compound  symmetry  case  theory  remark  result  lab value
cadmium(II) sulfide(11-20)  R3m  film thickness 8.2 Å  r²SCAN+D3(BJ)  -  electron affinity 4.1 eV  CdS (P63mc): electron affinity = 4.66 eV (photoemission ionisation energy minus band gap)
InSn3Bi(010)  P2_1/m  film thickness 8.0 Å  r2SCAN  doubtful: the cells may differ in a second way, such as a distortion that only some of them made, so their differences needn't come from the stated change  density of states within about 0.2 eV of the Fermi level 0.350 states/eV per atom  -